DFT (PBEsol) run on Zn₂HfO₄ (Fd-3m) finished: Hill-averaged Poisson ratio = 0.374, longitudinal acoustic velocity (polycrystalline average) = 5.543 km/s, vt (polycrystal) = 2.488 km/s, Debye temperature ΘD from the average sound velocity = 369.6 K
r2SCAN meta-GGA run on MnCuPtAu (Pmmm), lattice fixed to that of MnIrPtAu finished: density of states N(E) averaged over approximately EF ± 0.4 eV = 0.267 states/eV per atom, maximum zone-centre phonon frequency ω_max of the modelled cell = 213.3 cm-1, largest single-site spin moment (m_max) = 4.320 Bohr magnetons
optB86b-vdW run on In₇As₂Sb₅ (R3m) (remark: doubtful: it includes the strain energy of another functional's geometry) finished: formation energy from the elements = -0.07 eV atom⁻¹
CAM-B3LYP run on KNa₂TlBrCl₃ (Pm), (001) in-plane biaxial strain of -3% finished: calculated VBM–CBM gap = 7.00 eV
DFT (PBEsol) run on Fe₅NiGa₂ (I4/mmm), (100) in-plane biaxial strain of -2% finished: lowest zone-center optical phonon frequency (negative if imaginary) = 112.6 cm-1
HSE06 hybrid DFT run on K₄SSe (P4/mmm) finished: calculated VBM–CBM gap = 3.12 eV
r2SCAN+SOC run on MoTa2W3 (Cmm2) finished: atomic volume = 16.5 Å^3/atom
DFT-LDA run on Sc₆SnSiO₂ (Fm-3m) finished: density of states N(E) averaged over approximately EF ± 0.4 eV = 0.875 states/eV per atom, maximum zone-centre phonon frequency ω_max of the modelled cell = 523.9 cm-1
DFT (PBEsol) run on MgCdSSe (P3m1), +3% biaxial strain in the (0001) plane finished: strain energy per atom = 11.37 meV atom⁻¹, mean in-plane stress σ∥ (positive = tensile) = 2.323 GPa
HSE06@PBE run on CuAu-ordered GaAlAs₂ (P-4m2) finished: calculated VBM–CBM gap = 1.78 eV
OFR2 run on Sb₂GaP₃ (R3) finished: calculated VBM–CBM gap = 0.00 eV
PET-OMAD-S+D3(BJ) (machine-learned potential) run on LaTeO (I4/mmm) finished: stiffness matrix element C44 = 17.59 GPa, Hill-averaged Poisson ratio = 0.280
DFT (PBEsol) run on rhombohedral Al₄C₃ finished: lowest zone-center optical phonon frequency (negative if imaginary) = 167.7 cm-1, lattice thermal conductivity (κxx + κyy + κzz)/3 at 300 K = 25.99 W m-1 K-1, basal-plane (⊥ c) lattice thermal conductivity at T = 300 K = 26.98 W m-1 K-1, c-axis lattice thermal conductivity at 300 K = 24.02 W m-1 K-1, isotropic average of the lattice thermal conductivity tensor at 300 K in the absence of isotopic disorder = 26.04 W m-1 K-1
r2SCAN meta-GGA run on In3Sc2Au2Zn (P-4m2) finished: atomic volume = 19.8 Å^3/atom
SevenNet-0 (machine-learned potential) run on Ba₂SH₂ (P-3m1) finished: lowest zone-center optical phonon frequency (negative if imaginary) = 58.29 cm-1
PBEsol+DMFT run on costibite CoSbS (Pmn2₁) finished: largest persistent d-electron local moment in the paramagnet = 0.060 Bohr magnetons, largest instantaneous d-shell moment m_inst = 1.336 Bohr magnetons, mass enhancement m*/m = 1.257
DFT (PBEsol) run on CdSc₂SiN₄ (I-42m), at 10 GPa finished: lowest zone-center optical phonon frequency (negative if imaginary) = 144.7 cm-1
HSE06 hybrid DFT run on Ba₂Au (P-3m1) finished: atomic volume = 51.6 Å^3/atom
SevenNet-l3i5 (machine-learned potential) run on Hf2Ni2GaSb (I-42d) finished: modulus of rigidity (Hill average) = 39.07 GPa, VRH Young's modulus = 107.1 GPa, stiffness matrix element C11 = 208.0 GPa, stiffness matrix element C12 = 99.74 GPa, stiffness matrix element C13 = 102.4 GPa, stiffness matrix element C33 = 211.6 GPa
PET-OMat-S (machine-learned potential) run on BaAg₂S₂ (I4₁/amd) finished: atomic volume = 27.6 Å^3/atom; vs experimental value: BaAg2S2 (P-3m1): volume 23.97 Å³/atom (diffraction)
MACE-MPA-0 (machine-learned potential) run on Ca₄BiTe₂Br (I4/mmm), at 1.5 GPa finished: atomic volume = 31.4 Å^3/atom
r2SCAN meta-GGA run on TiVW (P4/nmm) finished: ρλ along the c-axis = 14.48 10⁻¹⁶ Ω m²
r2SCAN meta-GGA run on Nb₄AlGeC₂ (P-6m2) finished: a = 3.179 Å, c-axis lattice parameter = 13.22 Å, calculated density = 7.107 g/cc, average nearest-neighbour interatomic distance = 2.343 Å
rVV10 run on GaCl₂Br (C2/m), at 6 GPa finished: lowest zone-center optical phonon frequency (negative if imaginary) = -44.84 cm-1
DFT-LDA run on Cs₂Li₄Br₅Cl (I-42m), at 0.5 GPa (remark: without LO-TO splitting) finished: maximum zone-center phonon frequency (no LO-TO splitting) = 437 cm-1
r2SCAN meta-GGA run on MgCu₂Zn₄ (I4/mmm) finished: atomic volume = 14.2 Å^3/atom
r2SCAN meta-GGA run on SiGeO₄ (I-4), 1/1 SL finished: calculated density = 2.973 g/cc, average nearest-neighbour interatomic distance = 1.641 Å, a = 4.968 Å, c-axis lattice parameter = 7.454 Å, mean separation ⟨d⟩ between silicon and its 4 closest neighbors = 1.622 Å, mean separation ⟨d⟩ between germanium and its 4 closest neighbors = 1.738 Å
r2SCAN meta-GGA run on NbPt₄ (I4/m) (remark: without LO-TO splitting) finished: maximum zone-center phonon frequency (no LO-TO splitting) = 171 cm-1
DFT (PBEsol) run on FeNiZn₂ (P4/mmm) finished: formation energy from the elements = -0.12 eV atom⁻¹
PET-OMAD-S (machine-learned potential) run on Zr₇Au (P4/mmm) (remark: doubtful: it relaxed to a cell whose proportions differ from the given one's by over 8%) finished: modulus of rigidity (Hill average) = 24.01 GPa, VRH Young's modulus = 66.45 GPa, stiffness matrix element C11 = 126.6 GPa, stiffness matrix element C12 = 74.43 GPa, stiffness matrix element C13 = 87.48 GPa, stiffness matrix element C33 = 104.5 GPa
DFT (PBEsol) run on SrPb3Se4 (Cmmm) finished: formation energy from the elements = -0.91 eV atom⁻¹
HSEsol run on CuCNSe (R3m) finished: calculated Eg (direct) = 3.261 eV